Computed values

Crystal	Symmetry	System	Method	Remark	Result	experiment
AlNbO4	Imm2	+1% biaxial strain parallel to (001)	GLLB-SC	doubtful	hole mass (harmonic mean over directions) 2.088 m_e	-
LaPb2TaO6	C2/m	-3% biaxial strain parallel to (001)	MACE-MPA-0 (machine-learned potential)	-	energy relative to the unstrained cell 13.73 meV/atom; mean in-plane stress, positive in tension -4.810 GPa	-
LaPt5	P6/mmm	-	GGA-PBEsol	-	volume 18.3 Å³ per atom	volume = 18.42 Å³/atom (diffraction)
Hf2Nb3	Fmmm	+0.75% biaxial strain in the (100) plane	GGA-PBE	-	lattice constant a 3.345 Å; lattice constant b 4.960 Å; lattice constant c 23.74 Å; density 10.72 g/cm³; mean distance to the nearest neighbour 2.837 Å; shortest distance from Nb to its first shell of neighbours 2.706 Å	-
Fe2SnBi3O8	Ama2	-	PBE+U	-	lattice constant a 6.278 Å; lattice constant b 12.18 Å; lattice constant c 12.25 Å	-
PbSi4C5	R3m	+2.4% biaxial strain parallel to (0001)	PBE+D3	-	hole mass (harmonic mean over directions) 0.629 m_e; energy relative to the unstrained cell 19.31 meV/atom; mean in-plane stress, positive in tension 10.43 GPa	-
rock-salt ZrN	-	-	GGA-PBE	-	elastic constant C44 120.3 GPa; Poisson's ratio (Hill average) 0.248; longitudinal speed of sound in a polycrystal 7.955 km/s; transverse speed of sound in a polycrystal 4.607 km/s; elastic Debye temperature 660.6 K	C44 = 138 GPa (rock salt), Poisson's ratio = 0.25, Debye temperature = 515 K (B1, calorimetric, computed per mole of metal atoms, not per mole of all atoms, low-temperature specific heat)
ZrRh	Pm-3m	-	DFT-LDA	-	density of states within about 0.2 eV of the Fermi level 0.963 states/eV per atom; mean Fermi velocity 5.434 10⁵ m/s	-
Al3PAs2	Imm2	-	rSCAN	doubtful: it includes the strain energy of another functional's geometry	energy of formation -0.69 eV per atom	-
ordered WReSe3.5Te0.5	Pm	-	SCAN	-	density of states within about 0.4 eV of the Fermi level 0.369 states/eV per atom	-
HfSnO4	P-4m2	under 10 GPa pressure	GGA-PBEsol	-	lattice constant a 3.515 Å; lattice constant c 5.182 Å; density 9.367 g/cm³; mean distance to the nearest neighbour 2.024 Å; shortest distance from O to its first shell of neighbours 2.017 Å; longest distance from O to its first shell of neighbours 2.032 Å	-
BaFe2PAs	I4mm	-1.5% biaxial strain parallel to (110)	GGA-PBEsol	-	volume 17.6 Å³ per atom	-